trigonal Cs<sub>2</sub>La<sub>2</sub>Se<sub>3</sub>Te (P3m1, trigonal), (11-20) biaxial strain, ε = +1% by evGW0@r2SCAN → calculated lowest direct bandgap 3.423 eV
monoclinic Lu<sub>2</sub>NiO<sub>6</sub>Zn (C2/m, monoclinic) by HSE → m<sub>e</sub>* 1.77 m_e
monoclinic Ni<sub>2</sub>SSe<sub>3</sub> (C2/m, monoclinic), C2/m chemical order, 42% hetero-pairs by BEEF-vdW → N(E) within ~0.4 eV of E<sub>F</sub> 0.494 states/eV per atom
FeCu7 (I4/mmm) by r²SCAN → magnetic moment per atom 0.41 μ_B/atom
Mn2CoGe (P4/mmm) by BEEF-vdW → N(E) within ~0.2 eV of E<sub>F</sub> 0.929 states/eV per atom, average Fermi velocity 1.915 10⁵ m/s, spin polarization near the Fermi level -8.41 %, maximum atom-resolved spin moment 2.425 μ_B, magnetocrystalline anisotropy energy (positive for an easy axis) 0.134 meV per atom, MAE per unit volume (positive for easy-axis anisotropy) 1.750 MJ/m³
tetragonal GaRu<sub>2</sub>Sc<sub>3</sub> (P4/mmm, tetragonal), +2% equibiaxial strain in (001), other strain components zero by HSE → N(E) within ~0.2 eV of E<sub>F</sub> 0.355 states/eV per atom, strain-induced change in total energy 12.81 meV per atom, ⟨σ<sub>∥</sub>⟩ (tension positive) 5.635 GPa
monoclinic Nb<sub>2</sub>NiS<sub>4</sub>Se<sub>2</sub> (C2/m, monoclinic), +1.2% shear deformation between [001] and [010] by PBEsol+DMFT → largest paramagnetic-state d-shell local moment at long times 0.073 μ_B, maximum equal-time d-shell moment 1.655 μ_B, ratio of the quasiparticle effective mass to the band mass 1.088
hexagonal BaCu<sub>2</sub>Si<sub>2</sub>Sr (P-6m2, hexagonal) by PET-OMAD-S (machine-learned potential) → lowest zone-center optical phonon frequency (negative if imaginary) 17.98 cm^-1
rhombohedral As<sub>2</sub>TeZn (R3m, rhombohedral) by r2SCAN+D4 → m<sub>h</sub>* (harmonic average over directions) 0.260 m_e
monoclinic Ge<sub>2</sub>O<sub>5</sub>Zn (C2/c, monoclinic) by r²SCAN → formation enthalpy -1.78 eV atom⁻¹
hexagonal triuranium octoxide, initial space group P-62m by HSE → maximum atom-resolved spin moment 0.590 μ_B
hexagonal HfSe (P6<sub>3</sub>/mmc, hexagonal), with the lattice vectors of TiSe by HSE → calculated energy band gap 0.00 eV
monoclinic Ag<sub>5</sub>Pd<sub>4</sub> (C2/m, monoclinic) by PET-MAD-S 1.6 (machine-learned potential) (remark: without LO-TO splitting) → highest Γ-point phonon frequency 183 cm^-1
tetragonal Cu<sub>3</sub>MnZn<sub>4</sub> (P4/mmm, tetragonal), (100) biaxial strain, ε = -1.5% by GGA-PBEsol → c 13.45 Å, calculated density 8.586 g/cm3, mean nearest-neighbor separation 2.540 Å, shortest bond length from Zn to its first coordination sphere 2.534 Å, maximum first-shell bond length around zinc 2.744 Å, strain component in the direction normal to (100) 1.671 %
orthorhombic CoNi<sub>2</sub> (Cmcm, orthorhombic) by GGA-PBEsol → unit-cell edge length a 3.491 Å, b-axis lattice constant 10.35 Å, c 3.452 Å, calculated density 9.387 g/cm3, mean nearest-neighbor separation 2.427 Å
tetragonal Au<sub>8</sub>Mo (I4/mmm, tetragonal) by GGA-PBEsol → calculated density 18.28 g/cm3, mean nearest-neighbor separation 2.806 Å, unit-cell edge length a 8.949 Å, c 3.793 Å, average distance from the Mo site to its 12 nearest neighbors 2.848 Å
trigonal Mo<sub>4</sub>S<sub>10</sub>Zr (P-3m1, trigonal) by rev-vdW-DF2 → average volume per atom 18.2 Å3/atom
L12 Pd<sub>3</sub>Sn (Pm-3m, cubic) by r²SCAN → average volume per atom 16.1 Å3/atom [measured: volume 15.61 Å³/atom (diffraction)]
tetragonal MgPd<sub>4</sub>Zn<sub>3</sub> (P4/mmm, tetragonal) by MACE-MPA-0 (machine-learned potential) → compression modulus 114 GPa
tetragonal Ni<sub>2</sub>P<sub>2</sub>U (I4/mmm, tetragonal), +0.75% [110] uniaxial strain by HSE → calculated energy band gap 0.00 eV
tetragonal As<sub>4</sub>GeHg<sub>2</sub>Si (I-42m, tetragonal), with the lattice vectors of Hg<sub>2</sub>SnSiAs<sub>4</sub> by r²SCAN → calculated energy band gap 0.00 eV
tetragonal Al<sub>2</sub>Fe<sub>3</sub>Ti (P4/mmm, tetragonal) by GGA-PBEsol → N(E) within ~0.2 eV of E<sub>F</sub> 0.989 states/eV per atom, spin polarization near the Fermi level -54.78 %, maximum atom-resolved spin moment 0.951 μ_B
monoclinic Nb<sub>3</sub>Ta<sub>8</sub> (C2/m, monoclinic), (001) biaxial strain, ε = -1% by r²SCAN → calculated energy band gap 0.00 eV
tetragonal Ga<sub>5</sub>N<sub>4</sub>P (I-4m2, tetragonal), (001) biaxial strain, ε = -0.5% by r²SCAN → strain component in the direction normal to (001) 0.551 %